Simulation summary

SnHfSe4 (P2/m) by PBE+D3(BJ) -> density 6.744 g/cm³, mean distance to the nearest neighbour 2.687 Å, lattice constant a 6.025 Å, lattice constant b 3.759 Å, lattice constant c 6.668 Å, β of the conventional cell 91.59 °
V2SSe3 (P3m1) by PBE+D3(BJ) -> density 5.669 g/cm³, mean distance to the nearest neighbour 2.430 Å, lattice constant a 3.263 Å, lattice constant c 11.78 Å, mean distance from the V site to its 6 nearest neighbours 2.442 Å
WFeBa2O6 (Fm-3m) by GGA-PBEsol -> density 7.772 g/cm³, mean distance to the nearest neighbour 2.138 Å, lattice constant a 8.050 Å, mean distance from the Fe site to its 6 nearest neighbours 2.081 Å [experiment: a = 8.135 Å (diffraction)]
SnO (Cmce), started as Cmc21 by r2SCAN+rVV10 -> density 6.343 g/cm³, mean distance to the nearest neighbour 2.142 Å, lattice constant a 4.522 Å, lattice constant b 5.150 Å, lattice constant c 12.11 Å, shortest distance from Sn to another atom 2.142 Å [experiment: SnO (tetragonal, P4/nmm): density 6.446 g/cm³]
B2 WTa by GGA-PBE -> density 17.79 g/cm³, mean distance to the nearest neighbour 2.807 Å
AlSc3O6 (R3) by GGA-PBE -> density 3.867 g/cm³, mean distance to the nearest neighbour 1.990 Å, lattice constant a 5.238 Å, lattice constant c 13.98 Å, mean distance from the Al site to its 6 nearest neighbours 1.964 Å
MgZn2-type Os2Sc by r²SCAN -> density 14.23 g/cm³, mean distance to the nearest neighbour 2.693 Å, shortest distance from Os to its first shell of neighbours 2.487 Å, longest distance from Os to its first shell of neighbours 3.079 Å
CdCsP3O6 (R3) by GGA-PBEsol -> density 3.790 g/cm³, mean distance to the nearest neighbour 1.769 Å, lattice constant a 9.388 Å, lattice constant c 7.477 Å, mean distance from the P site to its 2 nearest neighbours 1.589 Å